| compound | space group | system | functional | cell volume per atom [Å^3/atom] | measured |
|---|---|---|---|---|---|
| Li3Mg | Fm-3m, #225 | - | PET-OMat-S (machine-learned potential) | 20 | - |
| Sn2HfGe3Se12 | P1, #1 | - | MACE-MPA-0 (machine-learned potential) | 30 | - |
| pyrochlore calcium pyrotantalate | - | (001) biaxial strain, ε = +1% | DFT-r2SCAN | 13 | unstrained Ca2Ta2O7 (Fd-3m): volume = 12.67 Å³/atom (diffraction) |
| NbCu2CoAl2 | Pmma, #51 | - | r2SCAN+rVV10 | 13 | - |